Simulation summary

rhombohedral As1 In1 Se1 Zn1 (space group R3m), (0001) biaxial strain, ε = +1%; r²SCAN; strain-induced change in total energy: 1.825 meV/atom; mean in-plane normal stress in the tension-positive convention: 1.178 GPa
trigonal In4 N2 P1 Sb1 (space group P3m1), under biaxial strain of -3% in the (0001) plane, other dimensions fixed; GAM (remark: without LO-TO splitting); maximum zone-center phonon frequency (no LO-TO splitting): 489 cm⁻¹
BaRu2BP (space group I4mm); HISS; DOS within ~0.2 eV of E_F: 0.078 states/eV per atom
YAP (YAlO₃), (001) biaxial strain, ε = -0.8%; mBEEF; mean atomic volume: 10.1 Å³/atom; vs observed: unstrained YAlO3 (P63/mmc): volume 12.34 Å³/atom (diffraction)
trigonal Al2 B1 In1 Sb4 (space group P3m1); MACE-MPA-0 (machine-learned potential); elastic stiffness constant C44: 19.34 GPa; Poisson's ratio (Hill): 0.317; hardness (Vickers, empirical estimate): 3.367 GPa; isotropic aggregate V_P: 4.136 km/s; transverse acoustic velocity v_T in polycrystalline form: 2.143 km/s; elastic-constant Debye temperature T_D: 233.8 K
cubic Al1 Ca1 Cu1 Y1 (space group F4̄3m), cell parameters taken from CaYCuGa; r²SCAN; DOS within ~0.2 eV of E_F: 0.539 states/eV per atom; mean Fermi speed: 5.227 10⁵ m/s; isotropically averaged Drude plasma energy: 4.743 eV; product of resistivity and electron mean free path, averaged over directions: 12.82 10⁻¹⁶ Ω m²
orthorhombic Ga2 In1 Pd3 Rh3 Zn3 (space group Cmm2), at a pressure of 2 GPa; r²SCAN (remark: without LO-TO splitting); maximum zone-center phonon frequency (no LO-TO splitting): 240 cm⁻¹
tetragonal Au1 In1 Pd2 (space group P4/mmm); MS2; DOS within ~0.2 eV of E_F: 0.292 states/eV per atom
cubic Ag1 As1 Ca1 Sr1 (space group F4̄3m); PBEsol; bulk modulus K: 46 GPa
tetragonal Hf1 Sn1 Ti1 W1 (space group P4mm); PBEsol; room-temperature resistivity: 32.9 μΩ-cm
orthorhombic Cu3 Li1 (space group Pmm2), cell parameters taken from PdCu₃; r²SCAN; total EPC strength λ: 0.277; electron MFP at 300 K: 16.86 nm
rhombohedral Bi1 Cu3 Mg2 (space group R3̄m); vdW-DF-cx; calculated bandgap energy: 0.00 eV
orthorhombic Si2 Ta3 Ti1 (space group Fmm2), under biaxial strain of +1.5% in the (001) plane, other dimensions fixed; HSE06; lowest zone-center optical phonon frequency (negative if imaginary): 107.9 cm⁻¹
Nb3In (space group Pm-3n), +0.5% biaxial strain in the (110) plane; LDA (VWN); DOS within ~0.2 eV of E_F: 1.588 states/eV per atom
orthorhombic Au2 Se3 Si1 (space group Cmc2₁), cell parameters taken from Au₂SiS₃; HSE06+D3; lowest zone-center optical phonon frequency (negative if imaginary): 33.75 cm⁻¹
hexagonal Cu1 Pd5 (space group P6̄2m); WC (remark: doubtful); DOS within ~0.2 eV of E_F: 1.903 states/eV per atom
tetragonal Cu1 In2 Li1 Se4 (space group I4̄2m); PBEsol (remark: doubtful: the gap is so narrow that the bands may be inverted); harmonic average of the effective mass of holes over crystal directions: 0.195 m_0
hexagonal Au5 Mg1 (space group P6̄2m); r²SCAN; DOS within ~0.2 eV of E_F: 0.264 states/eV per atom
tetragonal Hf1 P3 Y2 (space group I4/mmm); PBEsol; DOS within ~0.2 eV of E_F: 0.242 states/eV per atom; Hill shear modulus: 73.90 GPa; E_VRH: 181.2 GPa; elastic stiffness constant C11: 200.5 GPa; elastic stiffness constant C12: 98.57 GPa; elastic stiffness constant C13: 28.24 GPa
ZrRh2Li (space group P4/mmm); r²SCAN; calculated bandgap energy: 0.00 eV
orthorhombic Cu2 O3 Sr1 (space group Pmmn); PBEsol+D3(BJ); DOS within ~0.4 eV of E_F: 0.301 states/eV per atom
rhombohedral Br6 Mg1 Sn1 (space group R3̄), (0001) biaxial strain, ε = -3%; HISS+SOC; mean atomic volume: 27.4 Å³/atom
hexagonal Au2 La1 Zn3 (space group P6/mmm); SOGGA; mean atomic volume: 18.4 Å³/atom
tetragonal Ca1 Cu2 Ge1 S4 (space group I4̄2m); r²SCAN; harmonic average of the effective mass of holes over crystal directions: 0.895 m_0
orthorhombic Cd1 Cu2 S2 Se2 Si1 (space group Fmm2); PBEsol+D3; Hill shear modulus: 24.09 GPa; E_VRH: 65.89 GPa; Poisson's ratio (Hill): 0.368; isotropic aggregate V_P: 4.772 km/s; transverse acoustic velocity v_T in polycrystalline form: 2.182 km/s
tetragonal Al4 As2 N1 P1 (space group P4̄2m); HSE12s; calculated smallest valence-to-conduction band gap at the same k-point: 0.641 eV; Hill shear modulus: 59.03 GPa; E_VRH: 148.5 GPa; elastic stiffness constant C11: 158.7 GPa; elastic stiffness constant C12: 74.41 GPa; elastic stiffness constant C13: 74.73 GPa
hexagonal Ca1 Ge1 Rh3 Si1 (space group P6̄m2); PET-MAD-S 1.6 (machine-learned potential); E_f: -0.85 eV atom⁻¹
ZrWN (space group Imma); PBEsol; DOS within ~0.2 eV of E_F: 0.426 states/eV per atom; Hill shear modulus: 117.0 GPa; E_VRH: 304.2 GPa; isotropically averaged Drude plasma energy: 4.329 eV; product of resistivity and electron mean free path, averaged over directions: 13.77 10⁻¹⁶ Ω m²; Poisson's ratio (Hill): 0.300
trigonal Pb1 Si7 (space group P3m1); LDA; DOS within ~0.2 eV of E_F: 0.185 states/eV per atom
cubic Cu (space group Fm3̄m), +1% [001] uniaxial strain; MEAM (force field); strain-induced change in total energy: 0.268 meV/atom; uniaxial stress (tension positive): 0.741 GPa
cubic Al1 Hf1 Ir1 Os1 (space group F4̄3m); r²SCAN; E_f: -0.95 eV atom⁻¹
orthorhombic Cd1 Hg1 S2 Te4 Zn4 (space group C222); LDA; mean atomic volume: 26.1 Å³/atom